Calculated properties

With DFT-PBEsol, we obtain for a 2D sheet of VOCl (vanadium(III) oxychloride) (in-plane strain: +1%, biaxial) a magnetization M of 0.67 μB/atom.

With DFT-PBEsol, we obtain for MgNiO2 (space group R-3m, No. 166) a magnetization M of 0.50 μB/atom.

With PBE0, we obtain for ScBi2FeO6 (space group R3, No. 146) (+3% (0001) biaxial strain, out-of-plane dimension fixed) a magnetization M of 0.50 μB/atom.

With DFT-PBE, we obtain for FeCoSn2 (space group P6/mmm, No. 191) ((0001) biaxial strain, ε = +1.2%) a magnetization M of 0.45 μB/atom.

Calculations on CuGaO2 (space group P3m1) with DFT-PBE yield a magnetization M of 0.05 μB/atom.

With HSEsol, we obtain for AgCrS2 (space group R3m) (+2% biaxial strain in the (0001) plane) a magnetization M of 0.75 μB/atom.

With DFT-PBEsol, we obtain for L12 Ni3Mn (space group Pm-3m) a magnetization M of 1.13 μB/atom. Experimentally, Ni3Mn (Pm-3m) has a saturation moment per atom of 1.02 μB (atomically ordered).

Calculations on half-Heusler IrMnSb (space group F-43m) (+2.4% uniaxial strain along [001], other dimensions held) with DFT-PBEsol yield a magnetization M of 1.02 μB/atom. Experiment gives unstrained IrMnSb (C1_b half-Heusler, F-43m) a saturation moment per atom of 1.27 μB.

With DFT-PBEsol, we obtain for FePtPdNi (space group Pmmm, No. 47) ((010) biaxial strain, ε = +1.5%) a magnetization M of 1.16 μB/atom.

Calculations on La3CoNi2Hg (space group Cmcm, No. 63) with DFT-PBE yield a magnetization M of 0.00 μB/atom.

Calculations on a 2D sheet of FeCrO4 (iron(II) chromate) (+1.5% in-plane uniaxial strain perpendicular to the shortest lattice vector) with DFT-PBE yield a magnetization M of 0.74 μB/atom.

Calculations on Ba4Ni6WO16 (space group I-4m2) with DFT (r2SCAN) yield a magnetization M of 0.22 μB/atom.

Calculations on MnZnTe2 (space group P-4m2, No. 115) ((001) biaxial strain, ε = -1.5%) with DFT-PBEsol yield a magnetization M of 0.00 μB/atom.

With PBE+U, we obtain for Na2Mn3Ge5O14 (space group P-1) a magnetization M of 0.21 μB/atom.

Calculations on MnFeGa2F10 (space group C2/m, No. 12) ((001) biaxial strain, ε = -3%) with DFT-PBE yield a magnetization M of 0.64 μB/atom.

With DFT-PBEsol, we obtain for Ti3VO8 (space group Cmmm, No. 65) ((100) biaxial strain, ε = -2.4%) a magnetization M of 0.08 μB/atom.

Calculations on Ti2VSnSe8 (space group P-3m1, No. 164) (-3.6% (0001) biaxial strain, out-of-plane dimension fixed) with PBE+D3(BJ) yield a magnetization M of 0.07 μB/atom.

Calculations on EuGa4 (space group I4/mmm) with LAK yield a magnetization M of 1.38 μB/atom. In the lab, it shows a saturation moment per atom of 1.38 μB (single crystal, in a saturating field, saturation magnetization).

With rev-vdW-DF2, we obtain for CrTaTe4 (space group P2/m, No. 10) (moments aligned ferromagnetically) a magnetization M of 0.42 μB/atom.

With DFT-PBEsol, we obtain for Co2AgCu (space group P-6m2, No. 187) a magnetization M of 0.81 μB/atom.

Calculations on LiVSe2 (space group R-3m) with hybrid DFT (HSE06) yield a magnetization M of 0.50 μB/atom.

With DFT-PBE, we obtain for CrGeO4 (space group Cmmm, No. 65) a magnetization M of 0.33 μB/atom.

With LAK, we obtain for Sn2HfRuO6 (space group C2/m, No. 12) a magnetization M of 0.20 μB/atom.

With DFT (LDA), we obtain for FeSe (iron selenide) (space group P63mc, No. 186) a magnetization M of 0.59 μB/atom.

Calculations on SbVS4 (space group P-6m2, No. 187) (AFM, alternating (10-10) planes) with DFT (LDA) yield a magnetization M of 0.00 μB/atom.

With DFT (r2SCAN), we obtain for MgCo3Al8O16 (space group P-4m2) a magnetization M of 0.11 μB/atom.

With PBE+U, we obtain for CoInMnO4 (space group C2/c) a magnetization M of 1.00 μB/atom.

With DFT-PBEsol, we obtain for siderite (FeCO3) (space group R-3c) (on the lattice of MgCO3) a magnetization M of 0.80 μB/atom.

Calculations on L10 FePt (space group P4/mmm) (-0.8% biaxial strain in the (001) plane) with DFT (LDA) yield a magnetization M of 1.58 μB/atom. In experiments on unstrained FePt (P4/mmm), the net moment is 1.7 μB/atom.

With DFT (r2SCAN), we obtain for MnCoNi6 (space group R-3m, No. 166) a magnetization M of 1.17 μB/atom.

Calculations on Fe3Co7 (space group Amm2) (+2% biaxial strain in the (001) plane, other dimensions held) with DFT-PBEsol yield a magnetization M of 1.83 μB/atom.

Calculations on a 2D sheet of CuNiO4 (in-plane strain: +1%, biaxial) with PBE+U yield a magnetization M of 0.17 μB/atom.